First-principles data

Q: What does HSEsol give for ZrCo5 (P6/mmm) (remark: doubtful: the run may have ended in a false, metastable or unconverged electronic or spin state)?
A: The lowest optical phonon at the zone centre (negative if imaginary) is -560.9 cm⁻¹.

Q: What does hybrid DFT (HSE06) give for Ti2NbCu12 (I4/m, no. 87) (external pressure of 10 GPa)?
A: The volume is 12 Å³ per atom.

Task: estimate the hybrid DFT (HSE06) result for Cs4CdZnSn2 (C2/m) (on the lattice of Rb4CdZnSn2).
Answer: theoretical band gap 0.5 eV

Q: What does PET-OMat-S (machine-learned potential) give for dinickel germanide (P-62m, no. 189) (-1% biaxial strain parallel to (0001))?
A: The energy relative to the unstrained cell is 1.011 meV/atom and the mean in-plane stress, positive in tension is -1.297 GPa.

Q: What does DFT (r2SCAN) give for Pb2Hg2S3Te (R3m, no. 160)?
A: The energy of formation is -0.3 eV per atom.

Q: What does DFT-LDA give for WSnTe4 (Cm, no. 8)?
A: The density of states within about 0.2 eV of the Fermi level is 0.573 states/eV per atom.

Q: What does SOGGA give for La2YNi9 (R-3m)?
A: The theoretical band gap is 0.0 eV.

Q: What does DFT (r2SCAN) give for SrPbHgO2Cl2 (Cm, no. 8) (constrained to the BaPbHgO2Cl2 lattice)?
A: The theoretical band gap is 3.2 eV.

Task: estimate the PET-MAD-S 1.6 (machine-learned potential) result for CaTcF6 (R-3, no. 148).
Answer: energy of formation -2.9 eV per atom

Q: What does DFT (r2SCAN) give for RhNi3Cu4 (I4/mmm, no. 139) (external pressure of 10 GPa)?
A: The volume is 11 Å³ per atom.

Task: estimate the DFT (PBEsol) result for Co2FePd (P4/nmm, no. 129).
Answer: net moment 1.6 μB per atom

Task: estimate the HSEsol result for AuZn5 (Cmmm, no. 65).
Answer: theoretical band gap 0.0 eV

Task: estimate the DFT-LDA result for Co4NiCu (P-6, no. 174).
Answer: density of states within about 0.2 eV of the Fermi level 0.987 states/eV per atom, spin polarisation near the Fermi level -67.75 %, shear modulus (Hill average) 106.3 GPa, Young's modulus (Hill average) 279.7 GPa, elastic constant C11 409.9 GPa and elastic constant C12 203.8 GPa

Q: What does vdW-DF2 give for oxammite (C2H10N2O5) (remark: doubtful)?
A: The hole mass (harmonic mean over directions) is 4.567 m_e.

Q: What does SCAN give for PbBi2Ta2O9 (I4/mmm, no. 139)?
A: The volume is 13 Å³ per atom.

Task: estimate the BEEF-vdW result for Mn2FeAl3 (P4/mmm, no. 123).
Answer: theoretical band gap 0.0 eV

Task: estimate the hybrid DFT (HSE06) result for NaLaZr2O6 (C2/c).
Answer: theoretical band gap 5.3 eV

Q: What does HSE06+D3 give for C6H10ClNO2 (P-1)?
A: The volume is 9 Å³ per atom.

Task: estimate the DFT (r2SCAN) result for Mg2SiGeO6 (P1, no. 1) (ε_[001] = +0.75%, uniaxial).
Answer: longest distance from Mg to its first shell of neighbours 2.310 Å and mean transverse strain -0.527 %

Experiment gives Ba3SnO (Pm-3m) at ambient pressure a volume of 32.34 Å³/atom (diffraction).
Task: estimate the PBEsol+D3(BJ) result for antiperovskite Ba3SnO (external pressure of 6 GPa).
Answer: volume 27 Å³ per atom

Q: What does DFT (PBEsol) give for Cs4Au2AsP (Amm2)?
A: The hole mass (harmonic mean over directions) is 0.757 m_e.

Task: estimate the hybrid DFT (HSE06) result for anti-K2NiF4-type Ca4As2O (+1.5% biaxial strain in (100), no Poisson relaxation).
Answer: theoretical smallest direct gap 2.219 eV, energy relative to the unstrained cell 4.494 meV/atom and mean in-plane stress, positive in tension 2.151 GPa

Q: What does vdW-DF give for Cs2BaF4 (I4/mmm, no. 139)?
A: The energy of formation is -3.5 eV per atom.

Task: estimate the DFT (PBEsol) result for Hf5Si3 (P63/mcm, no. 193).
Answer: density of states within about 0.4 eV of the Fermi level 0.485 states/eV per atom